First-principles data

* FeAuF6 (#148), (10-10) biaxial strain, ε = -0.8%: MACE-MPA-0 (machine-learned potential) V/N 16.2 A^3/atom
* strontium pyrotantalate (#63), 10 GPa: SevenNet-0+D3(BJ) (machine-learned potential) V/N 13.1 A^3/atom; vs measured: Sr2Ta2O7 (Cmc21) at ambient pressure: volume 13.84 Å³/atom (diffraction)
* TaPt2 (#63): r2SCAN+SOC V/N 16.1 A^3/atom; vs measured: volume 15.90 Å³/atom (diffraction)
* tantalum pentoxide (#59), (100) biaxial strain, ε = -1.6%: r2SCAN+rVV10 V/N 13.5 A^3/atom; vs measured: unstrained Ta2O5 (Pmmm): volume 12.73 Å³/atom (diffraction)
* Ti3RhZn2 (#99): vdW-DF3-opt1 V/N 14.9 A^3/atom
* Si2CN4 (Aea2), +1% biaxial strain in the (001) plane: SevenNet-0+D3(BJ) (machine-learned potential) V/N 13.5 A^3/atom
* AgTlSnCl5F (#1): r2SCAN+rVV10+SOC V/N 25.7 A^3/atom
* CuNiGe4 (#166): optPBE-vdW V/N 17.0 A^3/atom
* TiNb (Pm-3m): DFT (PBEsol) V/N 16.7 A^3/atom
* AsSBr (#2), 2 GPa: r2SCAN+D3(BJ) (remark: doubtful: it relaxed to a cell whose proportions differ from the given one's by over 8%) V/N 23.3 A^3/atom
* Mg3ZnO4 (#156), uniaxial strain ∥ [0001]: -1%: BLYP V/N 12.6 A^3/atom
* Cs3RbS2 (#115), 1.5 GPa: PET-OMat-S (machine-learned potential) V/N 41.1 A^3/atom
* Hf2Zr2CN3 (#99): PET-OMat-S (machine-learned potential) V/N 12.1 A^3/atom
* SnGe3 (#115), (001) biaxial strain, ε = -0.5%: DFT (PBEsol) V/N 25.5 A^3/atom
* cubic cesium cadmium chloride: PBEsol+D3 V/N 27.8 A^3/atom; vs measured: volume 28.12 Å³/atom (diffraction)
* ScTiN (#187): PET-OMAD-S (machine-learned potential) V/N 13.6 A^3/atom
* tetragonal potassium niobate: MACE-MPA-0 (machine-learned potential) V/N 13.7 A^3/atom; vs measured: volume 12.98 Å³/atom (diffraction)
* wurtzite MgTe (P63mc), -0.75% biaxial strain in the (0001) plane: HSE12s V/N 33.2 A^3/atom; vs measured: unstrained MgTe (P63mc): volume 33.00 Å³/atom (diffraction)
* gallium(III) sulfide (#109): DFT-LDA V/N 23.4 A^3/atom; vs measured: Ga2S3 (Cc): volume 21.34 Å³/atom (294 K, diffraction)
* TiPtAl5 (#123): mBEEF V/N 16.1 A^3/atom
* B2AsSb (R3m): DFT-LDA V/N 15.3 A^3/atom
* LaNi2Ge2 (#139): PET-OMAD-S (machine-learned potential) V/N 16.9 A^3/atom
* Sn2CSi5 (#35): r2SCAN meta-GGA V/N 20.4 A^3/atom
* BaSr2CaTe4 (#10), (100) biaxial strain, ε = -0.5%: r2SCAN+SOC V/N 37.8 A^3/atom
* BaCdOSe (P63mc), +1.5% biaxial strain in the (0001) plane: SevenNet-0 (machine-learned potential) V/N 26.9 A^3/atom
* Ba2SrMg2Bi4 (#12): PET-OMAD-S (machine-learned potential) V/N 34.4 A^3/atom
* Sc8Zr2ZnHg (#139), uniaxial strain ∥ [110]: +2%: r2SCAN meta-GGA V/N 23.3 A^3/atom
* cadmium germanium nitride (#119): DFT (PBEsol) V/N 20.0 A^3/atom
* Mg2ZnC3N6 (#12), 8 GPa: HSE06 hybrid DFT V/N 10.0 A^3/atom
* CaNi3Zn2 (P6/mmm): PET-OMat-S (machine-learned potential) V/N 15.0 A^3/atom
* ScAl3GeO8 (#8): DFT (PBEsol) V/N 10.7 A^3/atom
* AlGa2P2Sb (Cm), +1% biaxial strain in the (100) plane: DFT (PBEsol) V/N 23.1 A^3/atom